- VCr4Mo2 (space group C2/m): BEEF-vdW volume per atom 13 Å³ per atom
- Sr2RhH5 (space group I4mm): PBEsol volume per atom 13 Å³ per atom
- InGaAl2O6 (space group C2/c): HSE06 volume per atom 12 Å³ per atom
- KGdS2 (space group R-3m): PBEsol volume per atom 26 Å³ per atom; vs experimental value: volume = 26.20 Å³/atom (303 K, diffraction)
- Ti5In2Bi (space group Fmmm): r²SCAN volume per atom 19 Å³ per atom
- LaGa2Ge2 (space group P-3m1): r²SCAN volume per atom 23 Å³ per atom
- tetragonal CaTiO3 (space group I4/mcm): rigid-ion Morse (force field) volume per atom 11 Å³ per atom; vs experimental value: volume = 11.76 Å³/atom (298 K, diffraction)
- Ti2Ru3BiSb (space group Cm): HSE06 volume per atom 17 Å³ per atom
- PtSiS (space group Pca21): PBEsol volume per atom 16 Å³ per atom
- rock salt SrPo: PET-MAD-S 1.6 (machine-learned potential) volume per atom 40 Å³ per atom; vs experimental value: volume = 39.23 Å³/atom (diffraction)
- HfSn2S4Se2 (space group C2/m): rVV10 volume per atom 25 Å³ per atom
- Ba3SrN2FBr (space group Pm): PBEsol volume per atom 24 Å³ per atom